Calculated properties

Q: What does r2SCAN give for SnIn2O4 (space group Fd-3m)?
A: The bulk modulus is 132 GPa.

Q: What does r2SCAN give for BaLi2GeS4 (space group I-42m) (remark: no self-trapped carrier was found)?
A: The hole self-trapping energy is 0.00 eV.

Task: estimate the r2SCAN result for TaBe4N4 (space group P63/mmc).
Answer: shear modulus 139 GPa and Young's modulus 349 GPa

Q: What does r2SCAN give for Ru3Ba15O19 (space group Pmmm)?
A: The formation energy is -2.49 eV per atom.

Task: estimate the HSE06+D3 result for HgHSF (space group P21/m).
Answer: formation energy -0.90 eV per atom

Q: What does r2SCAN give for Ga2Hg3S6 (space group P21)?
A: The binding energy of a hydrogen-like donor is 11.3 meV, the orbital radius of a hydrogen-like donor is 43.0 Å and the static permittivity that screens a point charge is 14.8.

Q: What does G0W0 from r2SCAN give for Ac2TeS2 (space group P-3m1) (start: r²SCAN)?
A: The least direct gap by G0W0 from r2SCAN is 3.86 eV and the excess of the least direct gap over the band gap by G0W0 from r2SCAN is 0.28 eV.

Task: estimate the r2SCAN result for ZrAgRbTeS2 (space group P21/m).
Answer: formation energy -1.29 eV per atom

Q: What does r2SCAN give for KH2PO4 (space group Fdd2)?
A: The hole self-trapping energy is 1.74 eV and the depth of the self-trapped hole's level is 3.71 eV.

Task: estimate the r2SCAN result for Sc3CuO6 (space group Ibca).
Answer: volume 11.6 Å³ per atom

Q: What does r2SCAN give for Na2CaMn2GeV2O12 (space group I41/acd)?
A: The formation energy is -2.43 eV per atom.

Q: What does the Hubbard-I limit (on PBEsol, with multiplets scaled to measurement) give for Sm6Ge2RuS14 (space group P3)?
A: The f ion's valence in the Hubbard-I limit is 3 and the energy to bring an electron from the filled bands into the f shell, in the Hubbard-I limit is 2.1 eV.

Task: estimate the r2SCAN result for Zn3Pt4Ge4 (space group R-3m).
Answer: formation energy -0.42 eV per atom

Q: What does r2SCAN give for olivine-type Mg2GeS4?
A: The net magnetic moment is 0.00 μB per atom.

Task: estimate the PBEsol result for Zr3Ge2C2 (space group R-3m).
Answer: bulk modulus 147 GPa

Task: estimate the r2SCAN result for the (10-10) surface of Hf3TaWSi3N (space group P-31m).
Answer: surface energy 2.26 J/m²